PET-MAD-S 1.6 (machine-learned potential) predicts that Al5AsSb4 (Imm2) (at 1 GPa) has a direction-averaged lattice contribution to the thermal conductivity at 300 K of 28.03 W/(m K) and a direction-averaged lattice contribution to the thermal conductivity at 300 K with every element isotopically pure of 28.50 W/(m K).

PET-OMAD-S (machine-learned potential) predicts that β-tellurium(VI) oxide (uniaxial [0001] strain of +3%) has a direction-averaged lattice contribution to the thermal conductivity at 300 K of 40.54 W/(m K), a phonon thermal conductivity perpendicular to the c-axis at 300 K of 34.87 W/(m K), a c-axis phonon thermal conductivity κph at T = 300 K of 51.89 W/(m K) and a direction-averaged lattice contribution to the thermal conductivity at 300 K with every element isotopically pure of 42.16 W/(m K).

PET-OMAD-S (machine-learned potential) predicts that Ge2SiN4 (Imma) has a direction-averaged lattice contribution to the thermal conductivity at 300 K of 56.72 W/(m K) and a direction-averaged lattice contribution to the thermal conductivity at 300 K with every element isotopically pure of 61.47 W/(m K).

PET-OMat-S (machine-learned potential) gives orthorhombic MgCd3Te4 (Amm2, no. 38) a direction-averaged lattice contribution to the thermal conductivity at 300 K of 4.505 W/(m K) and a direction-averaged lattice contribution to the thermal conductivity at 300 K with every element isotopically pure of 4.573 W/(m K).

r²SCAN gives trigonal KLiBe2As2 (P-3m1, no. 164) (remark: doubtful: two programs disagree under PBEsol) a direction-averaged lattice contribution to the thermal conductivity at 300 K of 6.412 W/(m K), a phonon thermal conductivity perpendicular to the c-axis at 300 K of 8.744 W/(m K), a c-axis phonon thermal conductivity κph at T = 300 K of 1.749 W/(m K) and a direction-averaged lattice contribution to the thermal conductivity at 300 K with every element isotopically pure of 6.462 W/(m K).

PET-MAD-S 1.6+D3(BJ) (machine-learned potential) predicts that tetragonal Al2PAs (P-4m2, no. 115) (4 GPa) has a direction-averaged lattice contribution to the thermal conductivity at 300 K of 73.16 W/(m K), a phonon thermal conductivity perpendicular to the c-axis at 300 K of 76.84 W/(m K), a c-axis phonon thermal conductivity κph at T = 300 K of 65.78 W/(m K) and a direction-averaged lattice contribution to the thermal conductivity at 300 K with every element isotopically pure of 73.16 W/(m K).

PET-OMAD-S (machine-learned potential) gives rhombohedral ScAlN2 (R3m, no. 160) (6 GPa) a direction-averaged lattice contribution to the thermal conductivity at 300 K of 90.24 W/(m K), a phonon thermal conductivity perpendicular to the c-axis at 300 K of 106.5 W/(m K), a c-axis phonon thermal conductivity κph at T = 300 K of 57.79 W/(m K) and a direction-averaged lattice contribution to the thermal conductivity at 300 K with every element isotopically pure of 90.33 W/(m K).

PET-OMAD-S (machine-learned potential) gives orthorhombic iron diboride (Pnma, no. 62) (20 GPa) a direction-averaged lattice contribution to the thermal conductivity at 300 K of 65.52 W/(m K) and a direction-averaged lattice contribution to the thermal conductivity at 300 K with every element isotopically pure of 68.02 W/(m K).

PET-OMat-S (machine-learned potential) predicts that orthorhombic Al3B2Sb5 (Imm2, no. 44) has a direction-averaged lattice contribution to the thermal conductivity at 300 K of 19.61 W/(m K) and a direction-averaged lattice contribution to the thermal conductivity at 300 K with every element isotopically pure of 20.21 W/(m K).

PBEsol predicts that rhombohedral B5P3AsSb (R3m, no. 160) (remark: doubtful) has a direction-averaged lattice contribution to the thermal conductivity at 300 K of 155.7 W/(m K), a c-axis phonon thermal conductivity κph at T = 300 K of 49.22 W/(m K) and a direction-averaged lattice contribution to the thermal conductivity at 300 K with every element isotopically pure of 171.6 W/(m K).

PET-OMAD-S (machine-learned potential) predicts that orthorhombic Mg3Zn2O5 (Immm, no. 71) has a direction-averaged lattice contribution to the thermal conductivity at 300 K of 9.604 W/(m K) and a direction-averaged lattice contribution to the thermal conductivity at 300 K with every element isotopically pure of 9.788 W/(m K).

PET-OMat-S (machine-learned potential) predicts that 2H delafossite silver aluminium oxide (sheared by +1.12% between the [11-20] and [0001] axes) has a direction-averaged lattice contribution to the thermal conductivity at 300 K of 34.27 W/(m K), a phonon thermal conductivity perpendicular to the c-axis at 300 K of 35.99 W/(m K), a c-axis phonon thermal conductivity κph at T = 300 K of 30.85 W/(m K) and a direction-averaged lattice contribution to the thermal conductivity at 300 K with every element isotopically pure of 34.77 W/(m K).

PET-OMat-S (machine-learned potential) gives tetragonal InGaAl2N4 (P-42m, no. 111) (10 GPa) a direction-averaged lattice contribution to the thermal conductivity at 300 K of 102.0 W/(m K), a phonon thermal conductivity perpendicular to the c-axis at 300 K of 111.2 W/(m K), a c-axis phonon thermal conductivity κph at T = 300 K of 83.79 W/(m K) and a direction-averaged lattice contribution to the thermal conductivity at 300 K with every element isotopically pure of 105.0 W/(m K).

r²SCAN gives MgZnO2 (P-3m1) a direction-averaged lattice contribution to the thermal conductivity at 300 K of 7.217 W/(m K), a phonon thermal conductivity perpendicular to the c-axis at 300 K of 8.637 W/(m K), a c-axis phonon thermal conductivity κph at T = 300 K of 4.377 W/(m K) and a direction-averaged lattice contribution to the thermal conductivity at 300 K with every element isotopically pure of 7.381 W/(m K).

PET-OMAD-S+D3(BJ) (machine-learned potential) gives Al4P2AsSb (Pmm2) (at 1 GPa) a direction-averaged lattice contribution to the thermal conductivity at 300 K of 25.44 W/(m K) and a direction-averaged lattice contribution to the thermal conductivity at 300 K with every element isotopically pure of 25.72 W/(m K).

r²SCAN gives LuSc2AlN4 (R3m) (remark: doubtful) a direction-averaged lattice contribution to the thermal conductivity at 300 K of 8.088 W/(m K), a c-axis phonon thermal conductivity κph at T = 300 K of 5.211 W/(m K) and a direction-averaged lattice contribution to the thermal conductivity at 300 K with every element isotopically pure of 8.091 W/(m K).

PET-OMat-S+D3(BJ) (machine-learned potential) gives Mg3NSb (Pm-3m) a direction-averaged lattice contribution to the thermal conductivity at 300 K of 8.505 W/(m K) and a direction-averaged lattice contribution to the thermal conductivity at 300 K with every element isotopically pure of 8.751 W/(m K).

PET-OMat-S+D3(BJ) (machine-learned potential) predicts that rhombohedral InAl4N5 (R-3m, no. 166) (-1.6% equibiaxial strain in (0001)) has a direction-averaged lattice contribution to the thermal conductivity at 300 K of 20.95 W/(m K), a phonon thermal conductivity perpendicular to the c-axis at 300 K of 24.24 W/(m K), a c-axis phonon thermal conductivity κph at T = 300 K of 14.38 W/(m K) and a direction-averaged lattice contribution to the thermal conductivity at 300 K with every element isotopically pure of 20.97 W/(m K).

PET-MAD-S 1.6 (machine-learned potential) predicts that Al6PAs5 (C222) (+0.75% biaxial strain in the (001) plane) has a direction-averaged lattice contribution to the thermal conductivity at 300 K of 50.87 W/(m K) and a direction-averaged lattice contribution to the thermal conductivity at 300 K with every element isotopically pure of 50.87 W/(m K).

r²SCAN predicts that tetragonal hafnium dioxide (P4_2/nmc, no. 137) (remark: doubtful) has a direction-averaged lattice contribution to the thermal conductivity at 300 K of 3.926 W/(m K), a phonon thermal conductivity perpendicular to the c-axis at 300 K of 4.203 W/(m K), a c-axis phonon thermal conductivity κph at T = 300 K of 3.372 W/(m K) and a direction-averaged lattice contribution to the thermal conductivity at 300 K with every element isotopically pure of 3.929 W/(m K). In experiments on HfO2 (monoclinic, P21/c), the thermal conductivity is 1.14 W/(m K) and the thermal conductivity is 1.67 W/(m K) (311 K). In experiments on HfO2 (phase not stated), the thermal conductivity is 1.14 W/(m K) (298 to 698 K).

PET-OMat-S (machine-learned potential) predicts that monoclinic ScInAl2N4 (C2/m, no. 12) (-0.8% equibiaxial strain in (100)) has a direction-averaged lattice contribution to the thermal conductivity at 300 K of 11.60 W/(m K) and a direction-averaged lattice contribution to the thermal conductivity at 300 K with every element isotopically pure of 11.61 W/(m K).

PET-MAD-S 1.6 (machine-learned potential) predicts that La2Zr2O7 (C2/m) has a direction-averaged lattice contribution to the thermal conductivity at 300 K of 3.604 W/(m K) and a direction-averaged lattice contribution to the thermal conductivity at 300 K with every element isotopically pure of 3.608 W/(m K). Experimentally, La2Zr2O7 (pyrochlore, Fd-3m) has a thermal conductivity of 1.6 W/(m K) (approximate).

PBEsol predicts that orthorhombic PbGeSiN4 (Imma, no. 74) (remark: doubtful) has a direction-averaged lattice contribution to the thermal conductivity at 300 K of 6.775 W/(m K).

PET-OMat-S (machine-learned potential) predicts that orthorhombic zinc monoarsenide (8 GPa) has a direction-averaged lattice contribution to the thermal conductivity at 300 K of 3.392 W/(m K) and a direction-averaged lattice contribution to the thermal conductivity at 300 K with every element isotopically pure of 3.411 W/(m K). As measured, ZnAs (Pbca) at ambient pressure has a thermal conductivity of 2 W/(m K) (295 K, total conductivity measured at 2-400 K).